| Formula | Symmetry | Functional | Remark | Enthalpy of formation [eV/atom] | expt. |
|---|---|---|---|---|---|
| minium (red lead) | - | PBEsol | - | -1.05 | formation enthalpy -171.7 kcal/mol (red lead, 298 K) |
| CdCl2-type CoCl2 | R-3m | B3LYP | it relaxed far from the starting structure | -1.21 | formation enthalpy -313 kJ/mol, or -1.08 eV/atom (298 K, assessed thermochemical data) |
| rock-salt zirconium nitride | No. 225 | r2SCAN+D4 | - | -2.01 | formation enthalpy -364.91 kJ/mol (298 K) |
| cubic zirconium tungstate | No. 198 | r2SCANh | - | -2.64 | - |
| Re2Al | I4/mmm | vdW-DF3-opt2 | - | -0.24 | - |
| AlB2-type chromium diboride | - | B3LYP | - | -0.21 | formation enthalpy -130 kJ/mol (298 K) |
| Pd3Si | Pnma | r2SCANh | - | -0.68 | formation enthalpy -252.3 kJ/mol, or -0.65373 eV/atom |
| BiCuOSe (bismuth copper oxyselenide) | No. 129 | r2SCAN0 | - | -0.75 | - |